Calculated properties

We ran DFT-LDA on InGa3Se4 (P3m1, no. 156) (-1.5% biaxial strain parallel to (0001)) (remark: without LO-TO splitting) and found that its highest Γ-point phonon frequency is 317 cm-1.

We ran PET-OMat-S (machine-learned potential) on GeSiC2 (R3m, no. 160) (remark: without LO-TO splitting) and found that its highest Γ-point phonon frequency is 786 cm-1.

We ran MACE-MPA-0 (machine-learned potential) on InGa2PAs2 (I-4m2, no. 119) (remark: without LO-TO splitting) and found that its highest Γ-point phonon frequency is 319 cm-1.

We ran GGA-PBE on SiGe (Pmma, no. 51) (-1% biaxial strain parallel to (010)) (remark: without LO-TO splitting) and found that its highest Γ-point phonon frequency is 483 cm-1. When Si0.5Ge0.5 (diamond-type random alloy, Fd-3m) is measured, the highest zone-centre phonon is 490 cm⁻¹ (film, 300 K, Raman scattering).

We ran GGA-PBEsol on MnFe3 (Pm-3m, no. 221) ((001) plane strained biaxially by +1.5%, remaining dimensions unchanged) (remark: doubtful; without LO-TO splitting) and found that its highest Γ-point phonon frequency is 190 cm-1.

When Hf3PtS8 (P2/m) is calculated with PBE+D3(BJ) (remark: without LO-TO splitting), the highest Γ-point phonon frequency is 344 cm-1.

We ran GGA-PBEsol on ZnSiO3 (Pnma) (remark: without LO-TO splitting) and found that its highest Γ-point phonon frequency is 816 cm-1.

We ran GFN1-xTB (tight binding) on fluorite-type CoSi2 (Fm-3m, no. 225) (remark: without LO-TO splitting) and found that its highest Γ-point phonon frequency is 336 cm-1.